SevenNet-0 (machine-learned potential) gives TiZr₂NbSi₄ (Pm) (remark: without LO-TO splitting) a highest-frequency Γ mode without LO–TO splitting of 360 cm^-1. r²SCAN predicts that Bi₂AlGa (P4̄m2) (remark: without LO-TO splitting) has a highest-frequency Γ mode without LO–TO splitting of 292 cm^-1. In experiments on SiO2 (P3221) at ambient pressure, the highest zone-centre phonon is 1157 cm⁻¹ (1.5 K, infrared reflectivity fit). r²SCAN predicts that α-quartz SiO2 (P3221) (at 6 GPa) (remark: without LO-TO splitting) has a highest-frequency Γ mode without LO–TO splitting of 1155 cm^-1. MACE-MPA-0 (machine-learned potential) gives In₆GeS (P6̄m2) (remark: without LO-TO splitting) a highest-frequency Γ mode without LO–TO splitting of 248 cm^-1.